Calculated properties

We ran GGA-PBE on BiIn(110) surface (space group F-43m, cubic) (9.5 Å thick film) and found that its calculated band gap is 0.27 eV.
When N4Ta3W(100) surface (space group Imm2, orthorhombic) (5.8 Å thick film) is calculated with GGA-PBEsol, the calculated band gap is 0.00 eV.
When Y2Sc4AlGaN8 (space group P1) is calculated with GGA-PBEsol, the calculated band gap is 0.44 eV.
When a sheet of AlInS3 (space group Cm, monoclinic) (number of layers: 1) is calculated with HSE, the calculated band gap is 2.14 eV.
When GeHfO8Ti2 (space group I-4m2, tetragonal) is calculated with GGA-PBEsol, the calculated band gap is 1.67 eV.
We ran revPBE on Cu5W(10-10) surface (space group P6322, hexagonal) (3.9 Å thick film) and found that its calculated band gap is 0.00 eV.
We ran PBE0@PBE on the (11-20) surface of CdZnTe2 (space group R3m) (8.9 Å film) and found that its calculated band gap is 3.07 eV.
When Al2AsP(11-20) surface (space group R3m, rhombohedral) (9.9 Å thick film) is calculated with HSE, the calculated band gap is 1.49 eV.
We ran HSE on PdTe2 (space group Pa-3, cubic) and found that its calculated band gap is 0.00 eV. In the lab, PdTe2 (P-3m1) shows a band gap of 0 eV (a metal, no gap).
We ran DFT-LDA on Nb5Sn2V (space group P-4m2, tetragonal) and found that its calculated band gap is 0.00 eV.
When wurtzite AlAs (space group P63mc) is calculated with HSE06@PBE, the calculated band gap is 2.35 eV. Measurements on AlAs (zincblende, F-43m) find a band gap of 2.15 eV (300 K, indirect).
We ran GGA-PBEsol on ZrSiC2 (space group R3m) and found that its calculated band gap is 0.94 eV.
We ran GGA-PBEsol on CdPtY(110) surface (space group I4mm, tetragonal) (12.9 Å thick film) and found that its calculated band gap is 0.00 eV.
When Fe3CuCo4Mn4Ni4 (space group I4mm) is calculated with GGA-PBEsol, the calculated band gap is 0.00 eV.
We ran GGA-PBE on Fe2P-type GePt2(10-10) surface (17.6 Å thick film) and found that its calculated band gap is 0.00 eV.
We ran r²SCAN on arsenopyrite (AsFeS) and found that its calculated band gap is 0.90 eV. As measured, it has a band gap of 0.78 eV.